RhZn2Ga (P21/m, No. 11), (001)-plane biaxial strain: +1% by DFT-PBEsol -> N(E) within ~0.2 eV of EF 0.387 states/eV per atom, strain-induced change in total energy 1.877 meV per atom, half-trace of the in-plane stress tensor (compression negative) 2.426 GPa
tellurium (P41, No. 76) by rev-vdW-DF2 -> G_Hill 16.46 GPa, Hill Young's modulus EH 37.85 GPa, Poisson's ratio (Hill) 0.149; vs lab value: Te (A8, P3121): shear modulus 16.7 GPa; Te (hexagonal, P3121): Poisson's ratio 0.33; Te (trigonal, P3121): Young's modulus 43 GPa
Sc3CAs (Cmcm, No. 63) by PET-OMat-S (machine-learned potential) -> G_Hill 58.39 GPa, Hill Young's modulus EH 146.0 GPa, Poisson's ratio (Hill) 0.250, longitudinal acoustic velocity (polycrystalline average) 6.435 km/s, transverse acoustic velocity vT in polycrystalline form 3.715 km/s, Debye temperature from elastic constants 473.8 K
IrCu4Al5 (C2/m) by DFT (r2SCAN) -> B0 140 GPa
Fe2Pt7 (P-31m, No. 162), uniaxially strained by +1.5% along [0001], zero transverse strain by PBEsol+DMFT -> largest local d moment surviving at long times in the paramagnet 2.847 Bohr magnetons, largest instantaneous d-shell magnetic moment 2.995 Bohr magnetons
Zr2VTe4 (P-1) by hybrid DFT (HSE06) -> net magnetic moment μ 0.0 μ_B/atom
Pb4MgS3Se2 (I4mm) by DFT (r2SCAN) -> calculated density 6.978 g/cm^3, mean distance to the closest neighbouring atom 2.770 Å, lattice parameter a 4.215 Å, unit cell dimension c 29.66 Å, mean bond length between the Mg site and its 6 nearest neighbours 2.862 Å
Ti2CrIr2NiIn2 (P-4m2, No. 115) by DFT-PBEsol (remark: without LO-TO splitting) -> maximum zone-center phonon frequency (no LO-TO splitting) 259 cm-1
Hf2ZrTiSe8 (C2/m, No. 12) by r²SCAN+rVV10 -> formation energy from the elements -1.5 eV per atom
YCrPt6 (P4/mmm, No. 123) by DFT (LDA) -> N(E) within ~0.2 eV of EF 1.094 states/eV per atom, spin polarization ratio near the Fermi energy 52.14 %, G_Hill 88.63 GPa, Hill Young's modulus EH 236.8 GPa, C11 320.0 GPa, C12 212.7 GPa
NiCdF6 (R-3, No. 148), -2% uniaxial strain parallel to [0001] by hybrid DFT (HSE06) -> computed band gap 3.9 eV
Gd3TiO (P-4m2, No. 115), constrained to the Gd3ZrO lattice by MACE-MPA-0 (machine-learned potential) -> G_Hill 33.50 GPa, Hill Young's modulus EH 85.35 GPa, Poisson's ratio (Hill) 0.274, longitudinal acoustic velocity (polycrystalline average) 3.753 km/s, transverse acoustic velocity vT in polycrystalline form 2.095 km/s, Debye temperature from elastic constants 243.1 K
PdSBr (C2/m, No. 12) by CAM-B3LYP -> computed minimum vertical band gap 5.053 eV
HfTiVN4 (Cmc21, No. 36) by DFT-PBEsol -> formation energy from the elements -1.5 eV per atom
VZn3 (P63/mmc, No. 194) by SevenNet-0 (machine-learned potential) -> volume per atom 14 Å3/atom; vs lab value: VZn3 (Pm-3m): volume 14.24 Å³/atom (diffraction)
BaSrCaFeO6 (I-4m2) by hybrid DFT (HSE06) -> computed band gap 0.0 eV